DFT results

We ran B3LYP on CrNaO₆Si₂ pyroxene and found that its calculated least direct gap is 5.01 eV.

When Na₃Si₁₇ (Fd-3m) is calculated with LAK, the formation energy is 0.06 eV/atom.

We ran optB86b-vdW on 9R-BaRuO3 (R-3m) (remark: in its own antiferromagnetic order) and found that its net magnetic moment is 0.00 μB/atom. When BaRuO3 (3C cubic perovskite, Pm-3m) is measured, the saturation moment per atom is 0.16 μB.

We ran PBEsol on Ta2AlC MAX phase (P63/mmc) and found that its isotropic shear modulus is 131 GPa, its isotropic Young's modulus is 323 GPa, its isotropic Poisson's ratio is 0.237, its elastic constant C11 is 360 GPa, its elastic constant C12 is 122 GPa and its elastic constant C13 is 135 GPa. As measured, it has a shear modulus of 121 GPa (211 MAX phase), a Young's modulus of 292 GPa (211 MAX phase) and a Poisson's ratio of 0.2 (211 MAX phase).